hybrid DFT (HSE06) run on B3N2P in C222, neutral P-on-B antisite (next to 3 N and 1 P), 24-atom cell finished: calculated largest energy gap near the Fermi level = 2.321 eV, calculated ε(lowest unoccupied) − ε(highest occupied) = 2.321 eV
hybrid DFT (HSE06) run on orthorhombic AlO₄V in Cmcm, (110) surface plane, thickness t = 9.1 Å finished: CBM depth below vacuum = 6.05 eV
WC run on monoclinic Cs₂Se₄SrZn₂ in C2/m, (010) surface plane, thickness t = 8.5 Å finished: CBM depth below vacuum = 2.18 eV
DFT (PBEsol) run on CrNi2Rh in P4/mmm finished: average volume per atom = 11.5 Å^3/atom
rVV10 run on TaSn2S2Se4 in P3m1, neutral Se vacancy (site 2 of 4), 36-atom cell finished: DOS within ~0.4 eV of EF = 0.334 states/eV per atom
DFT (PBEsol) run on triclinic C₆Nb₄TaTi in P1, neutral vacancy on the carbon sublattice (VC) (next to 4 Nb and 2 Ti), 36-atom host supercell, chemical potentials taken from the elemental phases finished: defect formation enthalpy ΔHf = 0.25 eV
DFT (r2SCAN) run on monoclinic Al₄Cu₂Ti₃ in C2/m, (001) surface plane, thickness t = 13.5 Å finished: DOS within ~0.2 eV of EF = 0.516 states/eV per atom
SevenNet-0 (machine-learned potential) run on tetragonal BCr in I4₁/amd finished: average volume per atom = 8.4 Å^3/atom [expt.: BCr (Cmcm): volume = 8.55 Å³/atom (diffraction)]
GAM run on rhombohedral Ga₄PtRu₃ in R-3m, substitutional silicon on the gallium site (SiGa) (14-fold site), substituted fraction x = 1/16 (remark: doubtful: it includes the strain energy of another functional's geometry) finished: substitution energy E_sub = -1.09 eV
hybrid DFT (HSE06) run on tetragonal Ir₄Ru₅ in I4/mmm finished: DOS within ~0.2 eV of EF = 0.738 states/eV per atom
hybrid DFT (HSE06) run on Pb2HfNbO6 in Fm-3m finished: DOS within ~0.4 eV of EF = 0.334 states/eV per atom
r2SCAN+D3(BJ) run on TaNb2WS8 in R3m finished: lattice constant a = 3.289 angstrom, c lattice constant = 72.83 angstrom